- CuAu-ordered InCuSe2: optB88-vdW average volume per atom 26.1 Å^3/atom [experimental value: InCuSe2 (I-42d): volume = 24.24 Å³/atom (diffraction)]
- orthorhombic ZrPbO3 [Amm2], +0.5% (010) biaxial strain: LDA average volume per atom 14.2 Å^3/atom [experimental value: unstrained ZrPbO3 (Amm2): volume = 14.36 Å³/atom (diffraction)]
- monoclinic HgPb4S4Se [Cm]: PBE average volume per atom 27.5 Å^3/atom
- triclinic WSe3 [P-1]: LDA average volume per atom 22.0 Å^3/atom
- tetragonal SnHfSr2O6 [P4/mmm], pressurized to 3 GPa: PET-MAD-S 1.6 (machine-learned potential) average volume per atom 13.4 Å^3/atom
- orthorhombic Sn2AlLiO6 [Pmm2]: PBE average volume per atom 12.6 Å^3/atom
- orthorhombic ZrGe3O8 [Cmmm]: rigid-ion Morse (force field) average volume per atom 10.2 Å^3/atom
- tetragonal ZrTiSr2O6 [I4/m]: SevenNet-0+D3(BJ) (machine-learned potential) average volume per atom 13.0 Å^3/atom
- ZrTi3Si4 [Pm], -2% uniaxial strain along [010]: PBE average volume per atom 15.6 Å^3/atom
- pyrochlore Y2Ge2O7, under uniaxial strain of +2.4% in the [111] direction: PBE average volume per atom 11.6 Å^3/atom [experimental value: unstrained Y2Ge2O7 (P41212): volume = 13.02 Å³/atom (diffraction)]
- cubic ordered Al0.75In0.25Sb [P-43m]: PBE average volume per atom 31.7 Å^3/atom
- hexagonal SiO2 [P6222]: MACE-MPA-0+D3(BJ) (machine-learned potential) average volume per atom 13.8 Å^3/atom [experimental value: volume = 13.23 Å³/atom (diffraction)]
- cubic Ru4Cu3CaO12 [Im-3]: PBE average volume per atom 10.4 Å^3/atom [experimental value: volume = 10.25 Å³/atom (diffraction)]
- rhombohedral Ni3Li3TeO8 [R-3m], -2.4% (0001) biaxial strain: PBEsol average volume per atom 9.4 Å^3/atom
- tetragonal GeSb2Se4 [I-4m2], pressurized to 6 GPa: PET-OMAD-S (machine-learned potential) average volume per atom 23.2 Å^3/atom
- tetragonal Ge2HfNbO6 [I4mm], pressurized to 6 GPa: PBEsol average volume per atom 12.7 Å^3/atom
- trigonal AlGaNAs [P3m1]: r²SCAN average volume per atom 16.5 Å^3/atom
- rhombohedral V2Ta5C6Si [R3m], +1% (0001) biaxial strain: PET-OMat-S (machine-learned potential) average volume per atom 11.6 Å^3/atom
- monoclinic ordered GeS0.125Se0.875 [Pm], -2.4% (001) biaxial strain: rev-vdW-DF2 average volume per atom 22.3 Å^3/atom
- Al4SbPAs2 [Pm], -0.75% uniaxial strain along [001]: GFN1-xTB (tight binding) average volume per atom 22.3 Å^3/atom
- hexagonal SnTi6Sb [P-6m2], pressurized to 7.5 GPa: r²SCAN average volume per atom 16.8 Å^3/atom
- ZrTiO4 [Cmmm], +1% biaxial strain in the (001) plane: PET-OMAD-S (machine-learned potential) average volume per atom 11.7 Å^3/atom
- tetragonal Co3Ru3Nb2 [P-4m2], under uniaxial strain of +1% in the [100] direction: r²SCAN average volume per atom 13.2 Å^3/atom
- tetragonal NiFeO2 [P4/mmm]: PBE average volume per atom 9.8 Å^3/atom